{"formula": "MnCrZrO7", "sg": "P-3, no. 147", "xc": "r²SCAN+U+rVV10", "bulk modulus [GPa]": 60}
{"formula": "InPO4", "sg": "Pnma, no. 62", "xc": "DFT-r2SCAN", "bulk modulus [GPa]": 104, "experimental value": "InPO4 (Cmcm): bulk modulus = 97 GPa (powder, synchrotron XRD in a diamond anvil cell)"}
{"formula": "Mg3ZnO4", "sg": "Cm, no. 8", "xc": "DFT-r2SCAN", "bulk modulus [GPa]": 173}
{"formula": "Sr3CuP2", "sg": "P3m1", "xc": "r²SCAN+rVV10", "bulk modulus [GPa]": 28}
{"formula": "α-MoO3", "xc": "r²SCAN+rVV10", "bulk modulus [GPa]": 85}
{"formula": "Pb2Ti3O8", "sg": "C2/m, no. 12", "xc": "r²SCAN+rVV10", "bulk modulus [GPa]": 95}
{"formula": "Al2GeSiAs2O12", "sg": "Cmm2", "xc": "DFT-r2SCAN", "bulk modulus [GPa]": 255}
{"formula": "Cu2WTe2Se2", "sg": "Fmm2, no. 42", "xc": "DFT-r2SCAN", "bulk modulus [GPa]": 20}